Simulation summary

Crystal  Space group  Case  measured  Method  Remark  Result
Ca2ScMoO6  C2/m  -  -  MACE-MPA-0 (machine-learned potential)  -  lowest ω_opt(Γ) (< 0 if imaginary) 72.80 1/cm
TaCoNiPt  F-43m, no. 216  -  -  HSE  -  lowest ω_opt(Γ) (< 0 if imaginary) 112.5 1/cm
SnGeC10  P3m1  -  -  HSE  -  theoretical Eg 0.00 eV
Mg2PbBe2Te5  R3m, no. 160  -  -  r²SCAN  -  density 4.879 g cm⁻³; ⟨dNN⟩ 2.646 Å; unit-cell edge length a 4.311 Å; lattice constant c 57.83 Å; average nearest-neighbor distance at the 4-coordinate Be site 2.560 Å
NbW2MoS8  P3m1, no. 156  uniaxial [1-100] strain of +2.4%, laterally clamped  -  GFN1-xTB (tight binding)  doubtful: it relaxed to a cell whose proportions differ from the given one's by over 8%  theoretical Eg 0.00 eV
Hf5Bi4  I4/m, no. 87  (001) in-plane biaxial strain of -0.8%  -  DFT-LDA  -  theoretical Eg 0.00 eV
TiIrGe  P-6m2, no. 187  -  TiIrGe (Pnma): band gap 0 eV (a metal, no gap)  HSE  -  theoretical Eg 0.00 eV
In2Ga5N7  R3m, no. 160  -  -  LAK  -  theoretical Eg 0.88 eV